Calculated properties

We ran DFT-LDA on ZrSnSe4 [P-3m1] and found that its cell volume per atom is 24 A^3/atom. We ran DFT (PBEsol) on CrN [P-6m2] and found that its cell volume per atom is 8 A^3/atom. As measured, CrN (Fm-3m) has a volume of 8.92 Å³/atom (diffraction). We ran DFT (PBEsol) on zinc-blende CHf [F-43m] (pressurized to 8 GPa) and found that its cell volume per atom is 15 A^3/atom. When fcc Ni is calculated with DFT (PBEsol), the cell volume per atom is 10 A^3/atom. In the lab, Ni (Fm-3m) shows a volume of 10.94 Å³/atom (293 K, diffraction).